compound & space group & method & remark & result & experiment \\
\hline
La$_{2}$MoO$_{6}$V & P2$_{1}$/c & r2SCAN+U+rVV10 & the magnetic order is undecided & highest magnetic moment on any atom 1.63 Bohr magnetons; spontaneous magnetization 0.09 T; energy of the lowest non-ferromagnetic order relative to the ferromagnetic state -41 meV per magnetic atom & - \\
Cu$_{3}$O$_{4}$ & P2$_{1}$/c & r²SCAN & - & highest magnetic moment on any atom 0.21 Bohr magnetons; spontaneous magnetization 0.12 T; unsigned degree of spin polarisation at E$_{F}$ 51 %; energy of the lowest non-ferromagnetic order relative to the ferromagnetic state 8.2 meV per magnetic atom & - \\
ferric vanadate & F-43m & HSE06 & - & highest magnetic moment on any atom 3.82 Bohr magnetons; spontaneous magnetization 0.00 T; energy of the lowest non-ferromagnetic order relative to the ferromagnetic state -18 meV per magnetic atom & FeVO4 (P-1): ordered moment = 4.51 μB (for Fe, the largest of three sites, along the ellipse's major axis, at 2 K, by neutron diffraction) \\
MgMnNiO$_{4}$ & P4$_{1}$22 & r2SCAN+U & - & highest magnetic moment on any atom 2.61 Bohr magnetons; spontaneous magnetization 0.16 T; energy of the lowest non-ferromagnetic order relative to the ferromagnetic state -18 meV per magnetic atom & - \\
CrF$_{2}$O & I4$_{1}$/amd & r2SCAN+U & the magnetic order is undecided & highest magnetic moment on any atom 1.81 Bohr magnetons; spontaneous magnetization 0.38 T; unsigned degree of spin polarisation at E$_{F}$ 100 %; energy of the lowest non-ferromagnetic order relative to the ferromagnetic state 0.4 meV per magnetic atom & - \\
MnN$_{3}$V$_{2}$ & R-3m & PBE & - & highest magnetic moment on any atom 1.62 Bohr magnetons; spontaneous magnetization 0.39 T; unsigned degree of spin polarisation at E$_{F}$ 1 %; energy of the lowest non-ferromagnetic order relative to the ferromagnetic state 5 meV per magnetic atom & - \\
L12 MnNi$_{3}$ & Pm-3m & r²SCAN & - & highest magnetic moment on any atom 3.54 Bohr magnetons; spontaneous magnetization 1.45 T; unsigned degree of spin polarisation at E$_{F}$ 30 % & ordered moment = 3.2 μB (for Mn, ordered alloy), saturation magnetisation = 1.09 T (Cu3Au(L1_2) type, ordered, extrapolated to 0 K, highest reported value) \\
Cl$_{6}$CrNi$_{2}$ & Pnnm & r2SCAN+U+rVV10 & - & highest magnetic moment on any atom 3.40 Bohr magnetons; spontaneous magnetization 0.00 T; energy of the lowest non-ferromagnetic order relative to the ferromagnetic state -59 meV per magnetic atom & - \\